Simulation summary

Q: What does PBE give for the (100) surface of rock-salt ScSb (Fm-3m)?
A: The workfunction is 4.26 eV.

Q: What does r²SCAN+rVV10 give for Cs2SeS (Imm2)?
A: The net spin moment is 0.00 μ_B/atom.

In experiments on KYS2 (R-3m), the volume is 25.54 Å³/atom (293 K, diffraction).
Q: What does r²SCAN+rVV10 give for KYS$_{2}$ (R$\bar{3}$m, rhombohedral)?
A: The cell volume per atom is 25.5 Å3/atom.

Task: estimate the PBEsol result for BaNiAs (P2$_{1}$3, cubic).
Answer: cell volume per atom 22.4 Å3/atom

Q: What does PBE give for Pd$_{2}$ZnH$_{2}$ (I4/mmm, tetragonal)?
A: The net spin moment is 0.00 μ_B/atom.

Task: estimate the PBEsol result for Cu: the Cu(111) surface with 1 O and 1 Si added, structure f54505.
Answer: energy referenced to the starting point 0.87 eV

Q: What does HSE06 give for RaPTe$_{3}$ (P2$_{1}$/c, monoclinic)?
A: The theoretical E$_{g}$ (direct) is 1.89 eV.

Q: What does HSE06 give for Cs$_{3}$ScICl$_{5}$ (C2/c, monoclinic)?
A: The theoretical E$_{g}$ (direct) is 4.34 eV.